Within r2SCAN, Cd4Ga2O7 [P6_3/mmc, #194] is found to have a highest zone-centre vibrational wavenumber excluding the longitudinal-optical (LO) shift of 577 cm⁻¹.
Within r2SCAN, Zn4Al2O7 [P6_3/mmc, #194] is found to have a highest zone-centre vibrational wavenumber excluding the longitudinal-optical (LO) shift of 744 cm⁻¹, a Raman shift of the most intense peak of 608 cm⁻¹ and an area of the most intense Raman band as a percentage of the total spectral area of 37 %.
calcite calcium carbonate [R-3c, #167] was studied in r²SCAN+rVV10, where its highest zone-centre vibrational wavenumber excluding the longitudinal-optical (LO) shift equals 1446 cm⁻¹, its Raman shift of the strongest line from 120 to 400 cm⁻¹ equals 293 cm⁻¹, its absolute Raman efficiency of the dominant line in the 120–400 cm⁻¹ window equals 41.6 10⁻⁹ per cm and steradian, its fraction of the full spectrum's integrated Raman intensity due to the strongest line from 120 to 400 cm⁻¹ equals 41 % and its total Raman scattering efficiency in the 120–400 cm⁻¹ range (excluding LO modes) equals 52.4 10⁻⁹ per cm and steradian. Measurements on CaCO3 (calcite, R-3c) find a highest zone-centre phonon of 1440 cm⁻¹ (powder, film, micro-Raman).
NaYO2 (sodium yttrium oxide) [C2/c, #15] was studied in r2SCAN, where its highest zone-centre vibrational wavenumber excluding the longitudinal-optical (LO) shift equals 555 cm⁻¹, its Raman shift of the strongest line from 120 to 400 cm⁻¹ equals 366 cm⁻¹, its absolute Raman efficiency of the dominant line in the 120–400 cm⁻¹ window equals 17.0 10⁻⁹ per cm and steradian, its fraction of the full spectrum's integrated Raman intensity due to the strongest line from 120 to 400 cm⁻¹ equals 14 % and its total Raman scattering efficiency in the 120–400 cm⁻¹ range (excluding LO modes) equals 79.1 10⁻⁹ per cm and steradian.
Within r2SCAN, CaPt5 [P6/mmm, #191] is found to have a highest zone-centre vibrational wavenumber excluding the longitudinal-optical (LO) shift of 230 cm⁻¹, a lowest optical phonon frequency of 52 cm⁻¹ and a frequency of Ca vibrating in phase with its periodic images of 138.8 cm⁻¹.
defect chalcopyrite zinc aluminum selenide was studied in r²SCAN+rVV10, where its highest zone-centre vibrational wavenumber excluding the longitudinal-optical (LO) shift equals 382 cm⁻¹, its Raman shift of the strongest line from 120 to 400 cm⁻¹ equals 143 cm⁻¹, its absolute Raman efficiency of the dominant line in the 120–400 cm⁻¹ window equals 1288.0 10⁻⁹ per cm and steradian, its fraction of the full spectrum's integrated Raman intensity due to the strongest line from 120 to 400 cm⁻¹ equals 68 % and its total Raman scattering efficiency in the 120–400 cm⁻¹ range (excluding LO modes) equals 1591.9 10⁻⁹ per cm and steradian.
SrC4O4 [I4/mcm] was studied in r²SCAN+rVV10, where its highest zone-centre vibrational wavenumber excluding the longitudinal-optical (LO) shift equals 1831 cm⁻¹, its absolute Raman efficiency of the dominant line in the 120–400 cm⁻¹ window equals 208.3 10⁻⁹ per cm and steradian, its fraction of the full spectrum's integrated Raman intensity due to the strongest line from 120 to 400 cm⁻¹ equals 25 % and its total Raman scattering efficiency in the 120–400 cm⁻¹ range (excluding LO modes) equals 532.2 10⁻⁹ per cm and steradian.
Within r2SCAN, LaNi5Ge2 [Immm, #71] is found to have a highest zone-centre vibrational wavenumber excluding the longitudinal-optical (LO) shift of 323 cm⁻¹, a lowest optical phonon frequency of 84 cm⁻¹ and a frequency of La vibrating in phase with its periodic images of 112.6 cm⁻¹.
K2ZnGe2O6 [C222_1, #20] was studied in r2SCAN, where its highest zone-centre vibrational wavenumber excluding the longitudinal-optical (LO) shift equals 860 cm⁻¹, its strength of the most intense infrared absorption line from 770 to 1250 cm⁻¹, normalised to the whole-spectrum total equals 12 %, its integrated molar absorption coefficient of the strongest IR line from 770 to 1250 cm⁻¹ equals 599 km/mol per formula unit, its volume-normalised total infrared band strength in the range 770–1250 cm⁻¹ equals 4.91 km/mol per Å³ and its frequency of the most intense IR-active phonon from 770 to 1250 cm⁻¹ equals 774 cm⁻¹.
Th2TlH4 [I4/mcm, #140] was studied in r²SCAN+rVV10, where its highest zone-centre vibrational wavenumber excluding the longitudinal-optical (LO) shift equals 1294 cm⁻¹ and its Raman shift of the strongest line from 120 to 400 cm⁻¹ equals 126 cm⁻¹.
Ba3SrNb2O9 [P6_3/m, #176] was studied in r2SCAN, where its highest zone-centre vibrational wavenumber excluding the longitudinal-optical (LO) shift equals 807 cm⁻¹, its Raman shift of the strongest line from 700 to 1400 cm⁻¹ equals 807 cm⁻¹, its absolute Raman efficiency of the dominant line in the 700–1400 cm⁻¹ window equals 107.7 10⁻⁹ per cm and steradian, its fraction of the full spectrum's integrated Raman intensity due to the strongest line from 700 to 1400 cm⁻¹ equals 19 % and its total Raman scattering efficiency in the 700–1400 cm⁻¹ range (excluding LO modes) equals 107.7 10⁻⁹ per cm and steradian.
ScHf3N4 [Cmmm, #65] was studied in r2SCAN, where its highest zone-centre vibrational wavenumber excluding the longitudinal-optical (LO) shift equals 544 cm⁻¹, its lowest optical phonon frequency equals 120 cm⁻¹ and its frequency of Sc vibrating in phase with its periodic images equals 268 cm⁻¹.
Within r2SCAN, BaAu3Zn2 [P6/mmm, #191] is found to have a highest zone-centre vibrational wavenumber excluding the longitudinal-optical (LO) shift of 185 cm⁻¹, a lowest optical phonon frequency of 42 cm⁻¹ and a frequency of Ba vibrating in phase with its periodic images of 77.6 cm⁻¹.
Within r²SCAN+rVV10, RbSbF6 [R-3] is found to have a highest zone-centre vibrational wavenumber excluding the longitudinal-optical (LO) shift of 641 cm⁻¹, a Raman shift of the strongest line from 120 to 400 cm⁻¹ of 287 cm⁻¹, an absolute Raman efficiency of the dominant line in the 120–400 cm⁻¹ window of 16.4 10⁻⁹ per cm and steradian, a fraction of the full spectrum's integrated Raman intensity due to the strongest line from 120 to 400 cm⁻¹ of 16 % and a total Raman scattering efficiency in the 120–400 cm⁻¹ range (excluding LO modes) of 27.0 10⁻⁹ per cm and steradian.
Within r2SCAN, MgTaRu2 [Fm-3m, #225] is found to have a highest zone-centre vibrational wavenumber excluding the longitudinal-optical (LO) shift of 333 cm⁻¹, a lowest optical phonon frequency of 150 cm⁻¹ and a r.m.s. frequency √⟨ω²⟩ of the vibrational modes of 205 cm⁻¹.
Within r2SCAN, MnFeSi2 [P21] is found to have a highest zone-centre vibrational wavenumber excluding the longitudinal-optical (LO) shift of 461 cm⁻¹.
Within r²SCAN+rVV10, BaPdIn3 [I4mm] is found to have a highest zone-centre vibrational wavenumber excluding the longitudinal-optical (LO) shift of 161 cm⁻¹, a lowest optical phonon frequency of 55 cm⁻¹ and a frequency of Ba vibrating in phase with its periodic images of 82.6 cm⁻¹.
SrCuO2(O2) [P-1, #2] was studied in r²SCAN+U, where its highest zone-centre vibrational wavenumber excluding the longitudinal-optical (LO) shift equals 1198 cm⁻¹, its strength of the most intense infrared absorption line normalised to the summed strength of all lines equals 27 %, its IIR of the most intense line equals 507 km/mol per formula unit, its ΣI_IR/V (all modes) equals 23.26 km/mol per Å³ and its wavenumber of the most intense infrared absorption band equals 662 cm⁻¹.
MgAs2O6 [P-31m] was studied in r2SCAN, where its highest zone-centre vibrational wavenumber excluding the longitudinal-optical (LO) shift equals 753 cm⁻¹, its strength of the most intense infrared absorption line normalised to the summed strength of all lines equals 41 %, its IIR of the most intense line equals 2512 km/mol per formula unit, its ΣI_IR/V (all modes) equals 67.69 km/mol per Å³ and its wavenumber of the most intense infrared absorption band equals 552 cm⁻¹.
Within r²SCAN+rVV10, Mg2Zr5O12 [P-1, #2] is found to have a highest zone-centre vibrational wavenumber excluding the longitudinal-optical (LO) shift of 762 cm⁻¹, a Raman shift of the strongest line from 700 to 1400 cm⁻¹ of 762 cm⁻¹, an absolute Raman efficiency of the dominant line in the 700–1400 cm⁻¹ window of 11.6 10⁻⁹ per cm and steradian, a fraction of the full spectrum's integrated Raman intensity due to the strongest line from 700 to 1400 cm⁻¹ of 2 % and a total Raman scattering efficiency in the 700–1400 cm⁻¹ range (excluding LO modes) of 18.6 10⁻⁹ per cm and steradian.
Within r²SCAN+rVV10, SrGeN [P4/nmm, #129] is found to have a highest zone-centre vibrational wavenumber excluding the longitudinal-optical (LO) shift of 740 cm⁻¹.
BaSO4 [Pnma] was studied in r2SCAN, where its highest zone-centre vibrational wavenumber excluding the longitudinal-optical (LO) shift equals 1234 cm⁻¹, its strength of the most intense infrared absorption line from 770 to 1250 cm⁻¹, normalised to the whole-spectrum total equals 26 %, its integrated molar absorption coefficient of the strongest IR line from 770 to 1250 cm⁻¹ equals 852 km/mol per formula unit and its volume-normalised total infrared band strength in the range 770–1250 cm⁻¹ equals 28.93 km/mol per Å³. When it is measured, the highest zone-centre phonon is 1167 cm⁻¹ (Raman).
K2Ga(CO3)(PO4) [P2_1/m, #11] was studied in r2SCAN, where its highest zone-centre vibrational wavenumber excluding the longitudinal-optical (LO) shift equals 1676 cm⁻¹, its Raman shift of the strongest line from 120 to 400 cm⁻¹ equals 311 cm⁻¹, its absolute Raman efficiency of the dominant line in the 120–400 cm⁻¹ window equals 36.3 10⁻⁹ per cm and steradian, its fraction of the full spectrum's integrated Raman intensity due to the strongest line from 120 to 400 cm⁻¹ equals 23 % and its total Raman scattering efficiency in the 120–400 cm⁻¹ range (excluding LO modes) equals 80.6 10⁻⁹ per cm and steradian.
BaLu2O4 [Pnma, #62] was studied in r2SCAN, where its highest zone-centre vibrational wavenumber excluding the longitudinal-optical (LO) shift equals 581 cm⁻¹, its absolute Raman efficiency of the dominant line in the 120–400 cm⁻¹ window equals 21.8 10⁻⁹ per cm and steradian, its fraction of the full spectrum's integrated Raman intensity due to the strongest line from 120 to 400 cm⁻¹ equals 13 % and its total Raman scattering efficiency in the 120–400 cm⁻¹ range (excluding LO modes) equals 112.5 10⁻⁹ per cm and steradian.